Relaxed structures from a DFT study of Ti on Mg's site in MgAl2O4 (Fd-3m)

They can include metastable forms and reference structures, such as a clean host or a free molecule. Learned potentials proposed many of the starting structures, and made any amorphous part.

A periodic cell (Al24Mg11O48Ti, charge +2), relaxed in r2SCAN with forces of up to 0.13 eV/Å left:
84
Lattice="-8.0847 -4.0424 4.0424 -4.0424 4.0424 8.0847 -4.0424 8.0847 -4.0424" pbc="T T T"
Al -4.032 5.991 -2.027
O -5.916 6.193 -1.935
O -4.123 6.202 -0.147
O -5.919 7.991 -0.142
Al -2.075 2.007 0.005
O -10.059 3.986 -0.042
Al -8.023 4.051 0.002
Al -6.042 6.073 -0.016
O -3.941 1.901 0.114
O -6.151 4.167 0.097
O -7.968 5.96 0.099
Mg -7.082 1.008 1.018
Ti -11.116 5.053 1.006
Mg -7.072 9.093 1.004
O -3.941 0.11 1.906
O -10.212 1.893 1.911
O -2.12 1.9 1.903
O -7.976 4.167 1.896
O -6.149 5.963 1.888
Al -2.075 0.001 2.01
Al -4.051 2.023 2.022
Al -6.044 4.043 2.016
Al -8.024 6.062 2.006
O -5.96 2.138 2.125
O -4.143 3.931 2.116
O -12.167 3.99 2.065
O -10.057 6.114 2.061
O -8.219 7.947 2.111
O -8.179 -0.146 2.157
Mg -5.057 -0.999 3.018
Mg -9.088 3.04 3.034
Mg -5.036 7.057 3.029
O -9.965 -0.146 3.943
O -4.15 2.13 3.928
O -5.948 3.947 3.921
O -8.225 6.15 3.898
O -10.012 7.946 3.904
O -8.129 -1.977 3.994
Al -8.078 0.061 4.044
Al -6.059 2.04 4.031
Al -4.042 4.037 4.023
Al -8.091 8.057 4.031
O -7.973 1.93 4.15
Al -12.121 4.052 4.1
O -10.226 4.168 4.147
Al -10.116 6.063 4.103
O -6.179 0.11 4.153
O -12.023 5.96 4.155
O -6.174 8.154 4.155
O -7.971 9.977 4.152
Mg -11.104 1.009 5.041
Mg -7.072 5.053 5.05
Mg -11.119 9.093 5.052
O -7.969 0.109 5.943
O -6.178 1.929 5.944
O -7.968 8.153 5.949
O -12.025 4.167 5.972
O -3.923 4.15 5.957
O -10.235 5.963 5.976
Al -6.07 0.063 6.053
Al -8.09 2.04 6.063
Al -10.106 4.043 6.079
Al -12.14 6.072 6.082
Al -6.051 8.052 6.071
O -9.997 2.138 6.163
O -8.201 3.947 6.175
O -5.92 6.143 6.201
O -14.058 6.193 6.205
O -12.266 7.99 6.204
Mg -9.104 -1 7.066
Mg -5.057 3.026 7.065
Mg -9.093 7.057 7.088
O -8.193 2.129 7.972
O -10.006 3.93 7.98
O -12.269 6.202 8
Al -10.1 2.023 8.07
Al -8.098 4.036 8.081
Al -14.151 5.993 8.091
O -10.216 0.111 8.18
O -12.008 1.902 8.18
O -6.164 4.151 8.199
Al -10.112 0.001 10.045
O -10.219 1.899 10.002
Al -12.117 2.007 10.046

A periodic cell (Al24Mg11O48Ti, atomic moments summing to 1.8 μB), relaxed in r2SCAN with forces of up to 0.28 eV/Å left:
84
Lattice="-8.0847 -4.0424 4.0424 -4.0424 4.0424 8.0847 -4.0424 8.0847 -4.0424" pbc="T T T"
Al -4.053 6.046 -2.015
O -5.971 6.158 -1.904
O -9.938 3.878 -0.171
O -4.162 6.156 -0.096
O -5.971 7.964 -0.096
Al -2.041 2.032 -0.013
Al -8.064 4.028 -0.014
Al -6.067 6.058 0.002
O -3.94 1.91 0.107
O -6.168 4.145 0.112
O -7.978 5.944 0.115
Mg -7.062 1.009 1.005
Ti -11.116 5.049 1.005
Mg -7.076 9.097 1.007
O -3.942 0.107 1.91
O -10.22 1.919 1.902
O -2.131 1.907 1.907
O -7.973 4.151 1.908
O -6.169 5.947 1.915
Al -2.043 -0.012 2.03
Al -4.042 2.019 2.019
Al -6.063 4.038 2.022
Al -8.065 6.071 2.032
Al -10.094 8.102 2.029
O -8.2 -0.093 2.112
O -5.951 2.129 2.132
O -4.152 3.927 2.132
O -8.178 7.99 2.137
O -12.296 3.879 2.183
O -9.94 6.226 2.181
Mg -5.052 -1.016 3.032
Mg -9.095 3.031 3.027
Mg -5.054 7.075 3.029
O -8.25 -1.855 3.874
O -10.012 -0.092 3.922
O -4.153 2.13 3.93
O -5.95 3.928 3.932
O -8.176 6.18 3.946
O -9.985 7.989 3.943
Al -8.094 0.02 4.029
Al -6.062 2.019 4.041
Al -4.041 4.04 4.039
Al -8.08 8.09 4.041
O -7.974 1.918 4.15
Al -12.136 4.028 4.058
O -10.215 4.151 4.147
O -12.008 5.944 4.143
Al -10.091 6.071 4.057
O -6.17 8.195 4.148
O -6.174 0.107 4.153
O -7.969 10.005 4.153
Mg -11.116 9.097 5.046
Mg -11.12 1.009 5.06
Mg -7.072 5.045 5.051
O -7.97 0.107 5.948
O -6.171 1.917 5.952
O -12.011 4.145 5.954
O -3.927 4.155 5.951
O -10.208 5.946 5.953
Al -14.133 8.073 6.038
O -7.975 8.195 5.951
Al -8.082 2.019 6.061
Al -10.102 4.037 6.059
Al -12.119 6.057 6.055
O -9.992 2.128 6.17
O -8.192 3.929 6.171
O -14.026 6.158 6.152
O -5.968 6.183 6.156
O -12.216 7.963 6.151
Mg -9.091 -1.015 7.07
Mg -5.051 3.035 7.072
Mg -9.094 7.075 7.068
O -8.193 2.13 7.97
O -9.992 3.927 7.971
O -12.216 6.155 7.961
Al -10.103 2.019 8.08
Al -8.084 4.04 8.081
Al -14.135 6.046 8.07
O -10.213 0.108 8.182
O -12.015 1.91 8.184
O -6.173 4.155 8.194
O -10.217 1.907 9.993
Al -12.136 2.032 10.082
Al -14.15 4.049 10.1

A periodic cell (Al24Mg11O48Ti, charge +1, atomic moments summing to 0.9 μB), relaxed in r2SCAN with forces of up to 0.16 eV/Å left:
84
Lattice="-8.0847 -4.0424 4.0424 -4.0424 4.0424 8.0847 -4.0424 8.0847 -4.0424" pbc="T T T"
Al -4.043 6.011 -2.021
O -5.943 6.172 -1.918
O -10.008 3.915 -0.098
O -4.146 6.175 -0.123
O -5.938 7.974 -0.126
Al -2.046 2.023 0.001
Al -8.055 4.037 0.002
Al -6.059 6.06 -0.006
O -3.931 1.908 0.111
O -6.167 4.151 0.105
O -7.979 5.952 0.101
Mg -7.071 1.01 1.009
Ti -11.118 5.05 1.005
Mg -7.069 9.09 1.003
O -3.931 0.112 1.906
O -10.216 1.907 1.907
O -2.12 1.904 1.908
O -7.979 4.159 1.906
O -6.166 5.955 1.902
Al -2.047 -0.006 2.013
Al -4.044 2.024 2.022
Al -6.055 4.04 2.02
Al -8.055 6.066 2.011
O -8.191 -0.115 2.134
O -5.954 2.133 2.128
O -12.222 3.914 2.115
O -4.147 3.931 2.125
O -10.009 6.187 2.113
O -8.199 7.969 2.124
Mg -5.049 -1 3.02
Mg -9.089 3.031 3.034
Mg -5.043 7.062 3.026
O -8.179 -1.897 3.944
O -9.989 -0.115 3.932
O -4.148 2.129 3.931
O -5.95 3.942 3.928
O -8.208 6.165 3.915
O -9.998 7.969 3.923
Al -8.087 0.046 4.035
Al -6.058 2.034 4.035
Al -4.042 4.039 4.034
Al -8.085 8.073 4.038
Al -12.121 4.037 4.068
O -10.217 4.159 4.143
O -12.021 5.952 4.144
Al -10.111 6.067 4.067
O -6.172 8.168 4.15
O -6.176 0.11 4.152
O -7.97 1.925 4.153
O -7.971 9.991 4.151
Mg -11.113 1.01 5.052
Mg -7.072 5.056 5.05
Mg -11.12 9.09 5.054
O -7.97 0.11 5.946
O -6.176 1.924 5.946
O -7.972 8.168 5.95
O -12.018 4.151 5.956
O -3.93 4.156 5.958
O -10.22 5.955 5.956
Al -6.06 0.045 6.062
Al -8.087 2.033 6.064
Al -10.103 4.04 6.067
Al -12.128 6.06 6.064
Al -6.059 8.073 6.063
O -9.994 2.133 6.168
O -8.194 3.942 6.172
O -14.041 6.172 6.18
O -5.939 6.165 6.184
O -12.249 7.973 6.185
Mg -9.103 -1 7.073
Mg -5.057 3.028 7.065
Mg -9.096 7.063 7.079
O -8.191 2.129 7.974
O -9.997 3.931 7.975
O -12.245 6.175 7.977
Al -10.1 2.024 8.078
Al -8.088 4.04 8.08
Al -14.143 6.011 8.08
O -10.216 0.111 8.192
O -12.011 1.908 8.191
O -6.164 4.156 8.193
O -10.215 1.904 10.002
Al -10.11 -0.006 10.076
Al -12.121 2.023 10.077

A periodic cell (Al52Mg25O104Ti, charge +2), relaxed in r2SCAN:
182
Lattice="12.1271 4.0424 0 4.0424 0 12.1271 0 -12.1271 4.0424" pbc="T T T"
Mg 9.109 1.011 1.008
O 10.014 -2.153 1.925
O 1.906 -2.127 1.903
O 4.15 0.111 1.906
O 12.241 0.092 1.906
Al 2.03 -4.063 2.025
Al 8.097 -2.031 2.03
Al 6.093 -0.012 2.027
Al 12.134 1.955 2.015
O 3.929 -4.154 2.131
O 6.182 -1.913 2.13
O 7.997 -0.113 2.131
O 10.252 2.165 2.11
Mg 7.057 -5.052 3.031
Mg 3.045 -1.026 3.045
Mg 11.114 -1.013 3.033
O 6.164 -8.202 3.936
O 3.928 -5.955 3.935
O 2.129 -4.145 3.929
O 7.987 -1.912 3.935
O 6.184 -0.107 3.927
O 12.04 2.164 3.898
Al 8.066 -8.088 4.037
Al 2.029 -6.046 4.041
O 12.082 -6.017 3.996
O 10.251 -4.187 3.956
Al 4.049 -4.041 4.046
Al 6.073 -2.024 4.046
Al 8.099 0.002 4.039
Al 10.115 2.027 4.039
Al 10.042 -6.068 4.051
Al 12.133 -3.98 4.052
O 1.904 0.115 4.146
O 10.016 0.127 4.143
O 8.216 1.922 4.137
O 4.147 -10.226 4.159
O 1.906 -7.984 4.163
O 10.005 -7.967 4.16
O 8.179 -6.173 4.158
O 5.955 -3.932 4.156
O 4.159 -2.131 4.153
O 12.24 -2.118 4.16
Mg 5.052 1.006 5.042
Ti 1.012 -11.118 5.054
Mg 5.045 -7.077 5.055
Mg 9.099 -3.038 5.056
Mg 13.138 1.018 5.053
O 8.207 0.121 5.942
O 10.011 1.927 5.94
O 5.971 -10.223 5.951
O 8.181 -7.971 5.952
O 1.908 -6.159 5.956
O 10.003 -6.177 5.952
O 4.151 -3.929 5.954
O 12.24 -3.939 5.953
O 5.957 -2.129 5.953
O 2.069 -10.06 6.112
Al 4.107 -10.115 6.059
Al 10.043 -8.078 6.06
O 12.081 -8.132 6.111
Al 2.015 -8.022 6.062
Al 8.063 -6.054 6.075
Al 6.06 -4.038 6.067
Al 4.047 -2.025 6.062
Al 12.118 -1.999 6.077
Al 10.111 0.009 6.064
Al 14.151 4.034 6.084
O 3.899 -8.231 6.153
O 6.163 -5.954 6.176
O 7.976 -4.152 6.18
O 2.131 -1.907 6.175
O 10.215 -1.909 6.174
O 3.928 -0.108 6.166
O 12.018 -0.1 6.176
Mg 7.076 -9.097 7.079
Mg 3.034 -5.037 7.078
Mg 11.095 -5.032 7.098
Mg 7.087 -1.007 7.052
O 3.898 -10.02 7.941
O 2.109 -8.231 7.943
O 10.25 -8.174 7.942
O 7.972 -5.956 7.978
O 6.168 -4.153 7.98
O 3.935 -1.908 7.976
O 12.013 -1.912 7.978
O 10.212 -0.105 7.977
Al 2.014 -10.112 8.15
Al 4.036 -8.091 8.077
Al 6.054 -6.066 8.082
Al 8.073 -4.036 8.096
Al 10.097 -2.01 8.093
Al 4.041 -0.009 8.067
Al 12.127 0.004 8.092
Al 14.148 2.014 8.09
Al 12.131 -8.079 8.15
O 5.937 -7.987 8.178
O 4.136 -6.19 8.182
O 12.239 -6.178 8.191
O 9.982 -3.919 8.211
O 8.181 -2.116 8.211
O 5.957 0.111 8.176
O 14.038 0.108 8.198
O 12.239 1.912 8.201
Mg 9.101 -7.074 9.094
Mg 5.052 -3.029 9.1
Mg 13.136 -3.035 9.092
Mg 9.092 1.011 9.1
O 4.141 -7.993 9.976
O 12.236 -7.973 10.014
O 5.942 -6.188 9.985
O 14.034 -6.178 10.012
O 8.179 -3.92 10.012
O 9.983 -2.118 10.014
Al 6.062 0.003 10.04
O 4.162 0.114 10.004
O 12.24 0.106 10.001
O 14.04 1.904 9.999
Al 8.094 -10.1 10.095
Al 6.061 -8.092 10.094
Al 4.036 -6.077 10.099
Al 12.116 -6.055 10.13
Al 10.1 -4.035 10.12
Al 8.081 -2.018 10.112
Al 14.148 -0.01 10.106
Al 12.131 2.016 10.105
O 6.176 -9.999 10.197
O 7.975 -8.195 10.206
O 10.215 -5.95 10.217
O 3.936 -4.161 10.216
O 12.019 -4.152 10.221
O 6.154 -1.879 10.249
O 14.258 -1.924 10.218
O 10.217 2.128 10.221
O 7.944 -0.091 10.251
Mg 3.033 -9.094 11.117
Mg 11.115 -9.099 11.136
Mg 7.07 -5.078 11.107
Mg 11.141 -1.024 11.123
Mg 15.148 3.018 11.105
O 7.976 -9.999 12.011
O 6.169 -8.203 12.009
O 14.263 -8.194 12.028
O 3.935 -5.976 12.016
O 12.018 -5.954 12.03
O 10.215 -4.149 12.025
O 7.943 -1.88 12.039
O 14.266 -0.121 12.023
O 12.027 2.135 12.021
Al 6.075 -10.103 12.1
Al 8.087 -8.084 12.12
Al 10.101 -6.064 12.134
Al 4.038 -4.072 12.117
Al 12.129 -4.048 12.139
Al 6.06 -2.09 12.13
Al 14.155 -2.036 12.132
O 6.111 -0.05 12.081
Al 8.153 0 12.133
Al 10.125 2.022 12.12
O 4.158 -10.221 12.222
O 9.995 -7.974 12.238
O 8.191 -6.177 12.236
O 5.953 -3.954 12.237
O 4.159 -2.13 12.241
O 10.018 0.107 12.24
O 14.05 -3.952 12.256
O 12.251 -2.145 12.251
Mg 5.057 -7.088 13.141
Mg 13.139 -7.075 13.148
Mg 9.092 -3.03 13.141
O 5.952 -10.224 14.044
O 8.194 -7.977 14.033
O 9.993 -6.177 14.041
Al 4.051 -10.114 14.086
Al 10.103 -8.085 14.144
Al 8.088 -6.068 14.146
O 12.253 -3.948 14.056
Al 14.155 -4.052 14.156
O 3.956 -8.232 14.295
O 12.018 -8.194 14.266
O 6.171 -5.964 14.264
O 14.294 -5.977 14.295
Mg 7.088 -9.084 15.148

A periodic cell (Al52Mg25O104Ti, atomic moments summing to 1.8 μB), relaxed in r2SCAN:
182
Lattice="12.1271 4.0424 0 4.0424 0 12.1271 0 -12.1271 4.0424" pbc="T T T"
Mg 9.085 1.006 1.009
O 1.911 -2.128 1.911
O 9.988 -2.122 1.906
O 4.149 0.113 1.909
O 12.236 0.105 1.911
Al 2.022 -4.041 2.022
Al 8.079 -2.017 2.019
Al 6.06 0.001 2.023
Al 12.116 2.004 2.032
O 3.933 -4.15 2.132
O 6.168 -1.909 2.131
O 7.968 -0.109 2.133
O 10.196 2.113 2.141
Mg 7.074 -5.048 3.028
Mg 3.037 -1.014 3.037
Mg 11.109 -1.009 3.032
O 6.174 -8.193 3.93
O 3.934 -5.952 3.931
O 11.967 -5.903 3.882
O 2.132 -4.152 3.932
O 10.197 -4.133 3.92
O 7.969 -1.91 3.931
O 6.168 -0.11 3.934
Al 6.064 -10.103 4.04
Al 8.085 -8.085 4.04
Al 2.023 -6.063 4.04
Al 10.087 -6.053 4.03
Al 4.043 -4.042 4.043
Al 12.117 -4.023 4.031
Al 6.062 -2.021 4.043
Al 8.079 -0.002 4.045
O 12.006 2.113 3.951
Al 10.096 2.013 4.051
O 4.151 -10.214 4.152
O 1.912 -7.975 4.152
O 9.998 -7.974 4.152
O 8.188 -6.173 4.15
O 5.954 -3.932 4.152
O 4.153 -2.133 4.155
O 12.238 -2.123 4.151
O 1.912 0.111 4.151
O 9.989 0.104 4.158
O 8.186 1.907 4.16
Ti 1.01 -11.117 5.053
Mg 5.061 -7.066 5.05
Mg 9.09 -3.024 5.053
Mg 5.059 1.01 5.063
Mg 13.14 1.004 5.058
O 5.959 -10.214 5.953
O 8.188 -7.975 5.952
O 1.913 -6.166 5.953
O 9.998 -6.174 5.951
O 4.153 -3.933 5.955
O 12.239 -3.933 5.951
O 5.954 -2.132 5.954
O 8.19 0.107 5.958
O 9.99 1.906 5.962
Al 4.06 -10.094 6.073
Al 2.033 -8.066 6.073
Al 10.087 -8.095 6.073
Al 8.086 -6.062 6.063
Al 6.065 -4.042 6.063
Al 4.043 -2.022 6.065
Al 12.127 -2.021 6.064
Al 2.023 -0.001 6.063
Al 10.104 -0.003 6.066
Al 8.081 2.021 6.069
O 2.182 -9.945 6.223
O 3.952 -8.174 6.184
O 11.967 -8.244 6.224
O 6.177 -5.951 6.174
O 7.977 -4.152 6.17
O 2.131 -1.912 6.173
O 10.218 -1.913 6.172
O 3.933 -0.111 6.175
O 12.017 -0.112 6.174
Mg 7.074 -9.095 7.082
Mg 3.035 -5.052 7.078
Mg 11.115 -5.051 7.075
Mg 7.075 -1.015 7.076
O 3.952 -9.984 7.993
O 2.142 -8.175 7.993
O 10.196 -8.205 7.993
O 7.978 -5.953 7.972
O 6.177 -4.151 7.972
O 3.932 -1.911 7.975
O 12.02 -1.912 7.973
O 10.218 -0.112 7.974
Al 2.032 -10.095 8.103
Al 4.052 -8.074 8.094
Al 12.117 -8.094 8.103
Al 6.068 -6.059 8.087
Al 8.088 -4.044 8.08
Al 10.11 -2.023 8.082
Al 4.041 0 8.085
Al 12.127 0 8.083
Al 14.147 2.023 8.083
O 5.962 -7.968 8.202
O 4.159 -6.164 8.2
O 12.238 -6.175 8.193
O 9.999 -3.934 8.191
O 8.201 -2.136 8.187
O 5.953 0.112 8.19
O 14.039 0.112 8.194
O 12.236 1.912 8.193
Mg 9.088 -7.072 9.101
Mg 5.052 -3.037 9.088
Mg 13.137 -3.024 9.101
Mg 9.102 1.013 9.088
O 4.157 -7.966 10.004
O 12.237 -7.975 10.002
O 5.958 -6.168 10
O 14.039 -6.173 10.002
O 8.2 -3.939 9.989
O 10.003 -2.136 9.99
O 4.152 0.111 9.997
O 12.236 0.112 9.993
O 14.036 1.913 9.992
Al 6.066 -8.08 10.111
Al 4.044 -6.057 10.108
Al 12.127 -6.062 10.105
Al 10.108 -4.045 10.101
Al 8.094 -2.029 10.097
Al 6.074 -0.009 10.088
Al 14.148 0.004 10.105
Al 12.126 2.023 10.103
O 6.173 -9.992 10.223
O 7.975 -8.194 10.222
O 10.217 -5.955 10.213
O 12.018 -4.153 10.212
O 3.933 -4.146 10.217
O 6.184 -1.928 10.197
O 14.259 -1.904 10.216
O 7.994 -0.119 10.197
O 10.215 2.133 10.214
Mg 3.032 -9.087 11.117
Mg 11.113 -9.097 11.116
Mg 7.079 -5.049 11.116
Mg 11.114 -1.009 11.11
Mg 15.155 3.028 11.112
O 7.974 -9.994 12.022
O 6.174 -8.191 12.022
O 14.257 -8.195 12.016
O 12.015 -5.951 12.013
O 3.93 -5.946 12.016
O 10.216 -4.154 12.013
O 7.994 -1.928 12.006
O 6.224 -0.159 11.967
O 14.256 -0.104 12.016
O 12.017 2.132 12.014
Al 6.064 -10.102 12.13
Al 8.085 -8.083 12.129
Al 10.107 -6.063 12.125
Al 4.04 -4.039 12.126
Al 12.124 -4.039 12.122
Al 6.074 -2.038 12.118
Al 14.145 -2.014 12.124
Al 8.103 -0.008 12.116
O 4.152 -10.214 12.232
O 9.997 -7.974 12.237
O 8.196 -6.171 12.237
O 5.954 -3.936 12.238
O 14.033 -3.924 12.229
O 4.153 -2.127 12.239
O 12.232 -2.125 12.233
O 10.002 0.113 12.236
Mg 5.054 -7.064 13.131
Mg 13.131 -7.075 13.129
Mg 9.102 -3.037 13.138
O 5.952 -10.216 14.042
O 8.197 -7.971 14.037
O 9.998 -6.171 14.037
O 12.229 -3.925 14.031
Al 4.031 -10.095 14.13
Al 10.107 -8.083 14.147
Al 8.087 -6.061 14.148
Al 14.139 -4.032 14.138
O 3.922 -8.174 14.239
O 14.239 -5.941 14.238
O 12.017 -8.193 14.256
O 6.175 -5.952 14.258
Mg 7.078 -9.089 15.154

A periodic cell (Al52Mg25O104Ti, charge +1, atomic moments summing to 0.9 μB), relaxed in r2SCAN:
182
Lattice="12.1271 4.0424 0 4.0424 0 12.1271 0 -12.1271 4.0424" pbc="T T T"
Mg 9.096 1.007 1.007
O 1.909 -2.135 1.907
O 9.999 -2.135 1.914
O 4.142 0.116 1.907
O 12.24 0.095 1.907
Al 2.028 -4.055 2.024
Al 8.086 -2.024 2.021
Al 6.071 -0.003 2.024
Al 12.124 1.976 2.023
O 3.934 -4.151 2.131
O 6.173 -1.91 2.131
O 7.978 -0.11 2.131
O 10.224 2.133 2.124
Mg 7.068 -5.051 3.032
Mg 3.04 -1.022 3.039
Mg 11.111 -1.01 3.032
O 6.169 -8.195 3.933
O 3.933 -5.954 3.933
O 12.032 -5.941 3.948
O 10.222 -4.153 3.938
O 2.132 -4.147 3.932
O 7.977 -1.908 3.93
O 6.173 -0.107 3.929
O 12.023 2.133 3.924
Al 8.078 -8.086 4.037
Al 2.026 -6.051 4.04
Al 10.076 -6.056 4.045
Al 4.047 -4.043 4.045
Al 12.123 -3.997 4.041
Al 6.067 -2.021 4.045
Al 8.086 0.003 4.042
Al 10.106 2.02 4.042
O 1.909 0.116 4.142
O 9.999 0.115 4.149
O 8.2 1.917 4.146
O 4.143 -10.221 4.153
O 1.908 -7.971 4.156
O 10.006 -7.969 4.154
O 8.189 -6.173 4.155
O 5.955 -3.931 4.154
O 4.156 -2.133 4.156
O 12.238 -2.116 4.156
Mg 5.051 1.014 5.047
Ti 1.01 -11.116 5.052
Mg 5.054 -7.07 5.053
Mg 9.092 -3.028 5.055
Mg 13.138 1.011 5.056
O 5.958 -10.216 5.949
O 8.195 0.115 5.95
O 10 1.918 5.949
O 8.191 -7.974 5.95
O 1.909 -6.158 5.954
O 10.007 -6.178 5.952
O 4.154 -3.93 5.955
O 12.238 -3.929 5.952
O 5.955 -2.129 5.954
Al 4.071 -10.099 6.06
Al 10.078 -8.091 6.06
Al 2.023 -8.039 6.067
Al 8.079 -6.059 6.069
Al 6.064 -4.039 6.064
Al 4.046 -2.021 6.066
Al 12.12 -2.007 6.071
Al 2.025 -0.002 6.07
Al 10.104 0.006 6.064
Al 8.087 2.023 6.06
O 2.116 -9.984 6.157
O 3.925 -8.196 6.167
O 12.033 -8.206 6.158
O 6.173 -5.952 6.174
O 7.978 -4.152 6.176
O 2.131 -1.907 6.171
O 10.213 -1.907 6.174
O 3.932 -0.106 6.17
O 12.014 -0.103 6.176
Mg 7.074 -9.095 7.074
Mg 3.034 -5.043 7.077
Mg 11.105 -5.037 7.085
Mg 7.077 -1.008 7.067
O 3.919 -10 7.959
O 2.124 -8.196 7.967
O 10.228 -8.19 7.961
O 7.976 -5.955 7.975
O 6.173 -4.154 7.975
O 3.932 -1.908 7.977
O 12.013 -1.908 7.976
O 10.212 -0.105 7.975
Al 2.018 -10.099 8.113
Al 4.042 -8.082 8.083
Al 12.129 -8.091 8.113
Al 6.062 -6.065 8.084
Al 8.08 -4.039 8.089
Al 10.1 -2.014 8.089
Al 4.038 -0.002 8.078
Al 12.125 0.004 8.088
Al 14.146 2.021 8.084
O 5.949 -7.979 8.188
O 4.148 -6.176 8.189
O 12.238 -6.178 8.185
O 9.99 -3.924 8.201
O 8.188 -2.124 8.2
O 5.952 0.111 8.189
O 14.037 0.112 8.195
O 12.236 1.914 8.197
Mg 9.098 -7.076 9.094
Mg 5.052 -3.034 9.093
Mg 13.134 -3.028 9.096
Mg 9.091 1.011 9.097
O 4.147 -7.981 9.988
O 12.239 -7.974 10
O 5.951 -6.179 9.992
O 14.036 -6.174 10
O 8.189 -3.929 10.001
O 9.991 -2.125 10.002
O 4.155 0.115 10.005
O 12.236 0.111 9.997
O 14.035 1.909 9.994
Al 6.062 -8.086 10.101
Al 4.041 -6.068 10.101
Al 12.121 -6.059 10.112
Al 10.103 -4.039 10.11
Al 8.084 -2.023 10.106
Al 6.062 -0.006 10.076
Al 14.146 -0.003 10.104
Al 12.125 2.021 10.104
O 6.173 -9.995 10.21
O 7.974 -8.195 10.212
O 10.216 -5.953 10.213
O 3.932 -4.155 10.214
O 12.017 -4.152 10.215
O 6.167 -1.908 10.222
O 14.258 -1.914 10.216
O 7.962 -0.104 10.229
O 10.213 2.131 10.216
Mg 3.031 -9.093 11.116
Mg 11.116 -9.096 11.122
Mg 7.075 -5.065 11.111
Mg 11.123 -1.013 11.117
Mg 15.152 3.02 11.109
O 7.974 -9.996 12.016
O 6.173 -8.198 12.015
O 14.258 -8.191 12.021
O 3.931 -5.962 12.014
O 12.018 -5.953 12.019
O 10.217 -4.154 12.017
O 7.968 -1.909 12.023
O 6.158 -0.121 12.032
O 14.259 -0.114 12.017
O 12.021 2.133 12.018
Al 6.068 -10.103 12.119
Al 8.087 -8.083 12.123
Al 10.105 -6.065 12.128
Al 4.039 -4.057 12.12
Al 12.128 -4.043 12.13
Al 6.068 -2.066 12.122
Al 14.147 -2.026 12.127
Al 8.114 -0.008 12.128
Al 10.113 2.024 12.121
O 4.154 -10.215 12.233
O 9.997 -7.975 12.237
O 8.195 -6.174 12.237
O 5.954 -3.949 12.237
O 14.042 -3.938 12.241
O 4.156 -2.135 12.239
O 12.239 -2.134 12.239
O 10.002 0.111 12.238
Mg 5.055 -7.076 13.134
Mg 13.139 -7.07 13.142
Mg 9.099 -3.034 13.138
O 5.952 -10.22 14.048
O 8.197 -7.972 14.034
O 9.997 -6.173 14.039
O 12.24 -3.937 14.043
Al 4.045 -10.099 14.119
Al 10.107 -8.083 14.145
Al 8.089 -6.062 14.146
Al 14.147 -4.04 14.148
O 3.937 -8.197 14.267
O 12.02 -8.193 14.26
O 6.174 -5.959 14.259
O 14.272 -5.957 14.272
Mg 7.081 -9.082 15.151

A periodic cell (Al24Mg11O48Ti, charge +2), relaxed in HSE06 with forces of up to 0.30 eV/Å left:
84
Lattice="-8.0847 -4.0424 4.0424 -4.0424 4.0424 8.0847 -4.0424 8.0847 -4.0424" pbc="T T T"
Al -4.031 5.993 -2.028
O -5.914 6.197 -1.933
O -4.124 6.204 -0.149
O -5.916 7.99 -0.146
Al -2.076 2.006 0.005
O -10.071 4 -0.032
Al -8.024 4.053 0.003
Al -6.041 6.073 -0.016
O -3.938 1.903 0.114
O -6.154 4.168 0.098
O -7.966 5.96 0.099
Mg -7.082 1.009 1.018
Ti -11.114 5.051 1.008
Mg -7.071 9.093 1.004
O -3.937 0.112 1.905
O -10.213 1.892 1.91
O -2.12 1.901 1.902
O -7.974 4.167 1.896
O -6.152 5.962 1.888
Al -2.074 0.004 2.008
Al -4.052 2.024 2.021
Al -6.043 4.043 2.017
Al -8.023 6.06 2.005
O -5.958 2.139 2.127
O -4.143 3.93 2.117
O -12.156 4.002 2.053
O -10.069 6.103 2.051
O -8.221 7.943 2.112
O -8.179 -0.149 2.159
Mg -5.053 -0.997 3.016
Mg -9.086 3.037 3.037
Mg -5.037 7.059 3.028
O -9.963 -0.149 3.943
O -4.151 2.131 3.927
O -5.947 3.945 3.921
O -8.228 6.151 3.895
O -10.011 7.943 3.901
O -8.118 -1.989 4.005
Al -8.077 0.059 4.045
Al -6.059 2.039 4.031
Al -4.042 4.037 4.024
Al -8.091 8.056 4.031
Al -12.12 4.053 4.098
O -10.227 4.167 4.149
Al -10.117 6.06 4.102
O -6.18 0.108 4.153
O -7.971 1.925 4.151
O -12.023 5.96 4.156
O -6.175 8.157 4.156
O -7.97 9.975 4.153
Mg -11.104 1.009 5.041
Mg -7.073 5.052 5.05
Mg -11.118 9.093 5.052
O -7.969 0.108 5.943
O -6.179 1.923 5.944
O -7.967 8.157 5.948
O -12.025 4.168 5.968
O -3.924 4.151 5.958
O -10.234 5.962 5.972
Al -6.071 0.06 6.051
Al -8.091 2.039 6.063
Al -10.105 4.042 6.08
Al -12.139 6.073 6.082
Al -6.051 8.052 6.072
O -9.996 2.138 6.164
O -8.201 3.945 6.176
O -5.918 6.145 6.204
O -14.056 6.197 6.208
O -12.269 7.99 6.206
Mg -9.106 -0.997 7.069
Mg -5.059 3.022 7.063
Mg -9.094 7.059 7.086
O -8.195 2.131 7.971
O -10.005 3.93 7.98
O -12.272 6.204 7.998
Al -10.101 2.024 8.07
Al -8.098 4.037 8.08
Al -14.152 5.995 8.092
O -10.217 0.112 8.184
O -12.009 1.903 8.184
O -6.164 4.151 8.199
Al -10.114 0.004 10.047
O -10.22 1.901 10.002
Al -12.117 2.006 10.046
